Computed values

ordered Sn0.5Si0.5O2 (space group Cmmm, orthorhombic), (100) biaxial strain, ε = -1.5% / DFT (PBEsol) / volume 9.7 Å³ per atom
Mo2ReS8Ti (space group P-6m2, hexagonal) / rev-vdW-DF2 / volume 18.0 Å³ per atom
CoCuNi (space group P3m1, trigonal), (10-10) biaxial strain, ε = -0.75% / DFT-LDA / lattice constant c 5.980 Å / density 9.812 g/cm³ / mean distance to the nearest neighbour 2.393 Å / shortest distance from Ni to its first shell of neighbours 2.381 Å / longest distance from Ni to its first shell of neighbours 2.466 Å / strain normal to the (10-10) plane 0.629 %
indium(II) selenide (space group R3m, rhombohedral) / SevenNet-l3i5+D3(BJ) (machine-learned potential) / volume 29.8 Å³ per atom
ReS2SnTe2 (space group P3m1, trigonal) / MACE-MPA-0 (machine-learned potential) (remark: doubtful: it includes the strain energy of another functional's geometry) / energy of formation 0.00 eV per atom
O4SnZr (space group Pc, monoclinic) / DFT (PBE) / mean distance from the Sn site to its 7 nearest neighbours 2.246 Å
CdGe2O7Sn (space group C2, monoclinic), -2% axial strain in the [100] direction / DFT (PBEsol) / hole mass (harmonic mean over directions) 2.353 m_e / energy relative to the unstrained cell 2.164 meV/atom / uniaxial stress, positive in tension -2.545 GPa
Sc2SnTe4 (space group R-3m, rhombohedral), using the GeSc2Te4 cell parameters / rev-vdW-DF2 (remark: doubtful: the gap is so narrow that the bands may be inverted) / hole mass (harmonic mean over directions) 0.655 m_e
L12 ZrAl3 (space group Pm-3m) / vdW-DF-cx / volume 17.0 Å³ per atom [experiment: ZrAl3 (I4/mmm): volume 17.28 Å³/atom (diffraction)]
WSSe, sheet / HSEsol (remark: doubtful) / ionization potential 6.25 eV
CuIr (space group R-3m, rhombohedral) / optB88-vdW (remark: doubtful: it includes the strain energy of another functional's geometry) / energy of formation 0.11 eV per atom
zinc monoselenide (space group R3m, rhombohedral), (0001) biaxial strain, ε = +1% / PBE+D4 / hole mass (harmonic mean over directions) 0.245 m_e [experiment: unstrained ZnSe (phase not stated): hole mass 0.6 m_e (300 K, zincblende and wurtzite not distinguished)]